Computed values

F4 Mn1 Zn1 (P4/mmm, tetragonal) was studied in r2SCAN+rVV10, where its net spin moment equals 0.83 μB per atom.
In experiments on LuFe2 (Fd-3m), the net moment is 0.967 μB/atom. Within PBEsol, LuFe2 (Fd-3m) is found to have a net spin moment of 0.94 μB per atom.